Fe (iron) (#225), [001]–[110] shear strain: +3.6% by PBEsol -> magnetic moment per atom 0.49 Bohr magnetons per atom; vs expt.: unstrained Fe (cubic): saturation moment per atom 2.22 μB (low temperature)
As2 Ca1 Ce1 Pd2 (#51) by PBEsol -> magnetic moment per atom 0.03 Bohr magnetons per atom
Fe1 Ir2 (#69) by r2SCAN -> magnetic moment per atom 0.00 Bohr magnetons per atom
Mn3 S2 Se1 (#186) by PBEsol -> magnetic moment per atom 2.46 Bohr magnetons per atom
Co1 Fe5 Mn1 Pt1 (#38), 7.5 GPa by PBEsol+SOC -> magnetic moment per atom 2.15 Bohr magnetons per atom
RbIrF6 (R-3m), on the lattice of KIrF6 by LDA -> magnetic moment per atom 0.25 Bohr magnetons per atom
Fe3 Zn1 (#139) by optPBE-vdW -> magnetic moment per atom 1.76 Bohr magnetons per atom
MnIrCoAl (P4/nmm), +1.6% uniaxial strain along [001] by MS-B86bl -> magnetic moment per atom 1.08 Bohr magnetons per atom
MnAl (manganese aluminum) (#221), spin arrangement: tetrahedral by r2SCAN -> magnetic moment per atom 0.00 Bohr magnetons per atom
Al1 Cu3 Mn2 (#99) by PBEsol -> magnetic moment per atom 1.00 Bohr magnetons per atom
Cr3 Se4 (#2) by HSE06 -> magnetic moment per atom 0.00 Bohr magnetons per atom
Cu1 P2 U1 (#139), (001)-plane biaxial strain: +1.5% by r2SCAN -> magnetic moment per atom 0.49 Bohr magnetons per atom; vs expt.: Cu1 P2 U1 (I4/mmm): net moment 0.245 μB/atom (by magnetic measurements, on a single crystal)